SrPbTi2O6 [I4mm, no. 107]
functional: MACE-MPA-0 (machine-learned potential)
elastic stiffness c11: 279.9 GPa
elastic stiffness c12: 75.42 GPa
elastic stiffness c13: 71.91 GPa
elastic stiffness c33: 79.29 GPa
elastic stiffness c44: -2.52 GPa

MgGeO3 (magnesium metagermanate) [C2/c, no. 15]
functional: optB88-vdW
m_e*: 0.36 m_0

MoTe2 (molybdenum ditelluride), free-standing 2D crystal, biaxial strain ε_∥ = -1%
functional: DFT-r2SCAN
electron affinity: 3.8 eV

TiTaAl2 [Cmmm, no. 65]
functional: MACE-MPA-0 (machine-learned potential)
Hill-averaged shear modulus G_H: 66.74 GPa
isotropic Young's modulus in the Voigt–Reuss–Hill (VRH) scheme: 175.4 GPa
ν_VRH: 0.314
isotropic aggregate V_P: 5.849 km s⁻¹
polycrystalline shear wave velocity: 3.047 km s⁻¹
Debye temperature (elastic): 400.1 K

ScInN2 [P4/mmm, no. 123]
functional: DFT-PBE
remark: doubtful
hole effective mass m_h* harmonically averaged over directions: 0.535 m_0

InGaP2 [P3m1, no. 156], under biaxial strain of +1.6% in the (0001) plane, other dimensions fixed
functional: GW (G₀W₀@LDA)
calculated electronic band gap: 0.8 eV
experiment: unstrained InGaP2 (phase not stated): band gap 1.8 eV

YSc2InN4 [I4/mmm, no. 139]
functional: DFT-PBEsol
compression modulus: 190 GPa

Sn2GePb5 [P3m1, no. 156], under uniaxial strain of -1.5% in the [0001] direction
functional: PET-OMat-S (machine-learned potential)
mean atomic volume: 39 Å³/atom

ScAl4BN6 [Cm, no. 8], under an applied pressure of 3 GPa
functional: DFT-PBE
calculated minimum direct band gap: 3.534 eV

MgAg3 [I4/mmm, no. 139]
functional: WC
electronic density of states near the Fermi level (within about 0.2 eV): 0.275 states/eV per atom
average v_F: 12.79 10⁵ m/s

Sn2Si4C5Ge [P3m1, no. 156]
functional: rev-vdW-DF2
formation energy per atom: 0.2 eV atom⁻¹

LiBaGaF6 [P-31c, no. 163]
functional: DFT-PBE
formation energy per atom: -3.2 eV atom⁻¹

MgZnO2 [P3m1]
functional: DFT-r2SCAN
total energy with respect to the Cm structure: -0.11 meV atom⁻¹

YReOs2Si2 [Cmmm, no. 65]
functional: PET-OMat-S (machine-learned potential)
compression modulus: 214 GPa

Ag2TaNbO6 [R3, no. 146], biaxial ε_∥ = +1.2%, (0001) plane
functional: DFT-PBEsol
m_e*: 0.67 m_0

Bi2S3 (bismuth sulfide) [R-3m, no. 166]
functional: PBE+D3(BJ)
mean atomic volume: 25 Å³/atom
experiment: Bi2S3 (Pnma): volume 25.11 Å³/atom (diffraction)